Calculated properties

AlY2 (space group Pnma)
functional: r2SCAN meta-GGA
a-axis length: 6.624 Å
length of lattice vector b: 5.108 Å
c-axis length: 9.481 Å
crystallographic density Dx: 4.240 g/cm^3
⟨dNN⟩: 3.096 Å
minimum interatomic distance: 3.065 Å
measured: a = 6.642, b = 5.084, c = 9.469 Å (on the paper's own axes), density 4.344 g/cm³ (X-ray density)

Ca4MgTe3S2 (space group Imm2)
functional: DFT (PBEsol)
remark: doubtful: the cell and its end members may not have kept one structure
alloy formation enthalpy from the Immm parent compounds Ca4MgS5 and Ca4MgTe5: 57.52 meV/atom

Cu2AgPS4 (space group Pmn2_1), Br replacing S (site 1 of 3), 1/16 substitution
functional: HSE06 hybrid DFT
remark: doubtful: it includes the strain energy of another functional's geometry
substitutional energy: 1.01 eV

Pb4STe3 (space group C2/m), (100) surface, 7.3 Å film
functional: r2SCAN meta-GGA
EA: 4.84 eV

Cr4W (space group I4/m), neutral H interstitial, 25-atom supercell
functional: r2SCAN meta-GGA
density of electronic states g(E) within roughly 0.4 eV on either side of the Fermi level: 0.666 states/eV per atom

(110)-oriented Ru3Sc4Si surface (space group P4/mmm), film thickness 6.9 Å
functional: SG4
WF: 4.18 eV

(110)-oriented InNiPtHf surface (space group F-43m), film thickness 6.8 Å
functional: DFT (PBEsol)
WF: 4.27 eV

BeAg2SnTe4 (space group I-42m), (100) surface, 6.1 Å film
functional: r2SCAN meta-GGA
ionization potential: 5.30 eV

Al2In4NP5 (space group Pm), Ge replacing Al (site 2 of 2), 1/4 substitution
functional: DFT (PBEsol)
computed energy of the lowest unoccupied state relative to the highest occupied state: 0.000 eV

MgSr2Ba (space group P4mm)
functional: r²SCAN+SOC
density of electronic states g(E) within roughly 0.4 eV on either side of the Fermi level: 1.130 states/eV per atom

SiGe3C4 (space group Amm2)
functional: PET-OMat-S (machine-learned potential)
bulk modulus K: 162 GPa

AlAuTi (space group I4mm)
functional: PET-MAD-S 1.6 (machine-learned potential)
wavenumber of the lowest-lying optical phonon at the Brillouin zone centre (negative if imaginary): 117.6 cm⁻¹